Calculated properties

## Li2BeGe (lithium beryllium germanide) (space group F-43m, cubic)
HSE06 results
theoretical band gap: 0.60 eV

## GeIrSe3 (space group R-3)
vdW-DF3-opt2 results
theoretical band gap: 0.31 eV

## Li-Hf-Rh-Sn compound LiHfRhSn (space group F-43m, cubic)
HSE06 results
theoretical band gap: 1.74 eV

## Li2MgSiO4 (space group I-4)
PBEsol results
theoretical band gap: 4.88 eV

## Cs3PaO4 (cesium protactinium oxide) (space group Pmm2, orthorhombic)
r2SCAN results
theoretical band gap: 1.24 eV

## FrIF (space group R-3m, rhombohedral)
r2SCAN+rVV10 results
theoretical band gap: 2.56 eV

## Na2LiAlB2O6 (space group P-3m1, trigonal)
HSE06 results
theoretical band gap: 5.51 eV

## wurtzite ZnSe (space group P63mc)
r2SCANh results
theoretical band gap: 2.52 eV
observed: band gap = 2.87 eV (single crystal, 15 K, optical transmission)

## CsIn4I5 (cesium indium iodide) (space group R-3m, rhombohedral)
HSE06 results
theoretical band gap: 1.84 eV

## Lu-W-Re compound LuWRe2 (space group Pm-3m, cubic), spin-unpolarized
r2SCAN results
theoretical band gap: 0.00 eV

## Nb2Cs2O3N2 (space group C2/m, monoclinic)
r2SCAN results
theoretical band gap: 2.06 eV

## Co2F7 (cobalt fluoride) (space group P1, triclinic)
r2SCANh results
theoretical band gap: 2.40 eV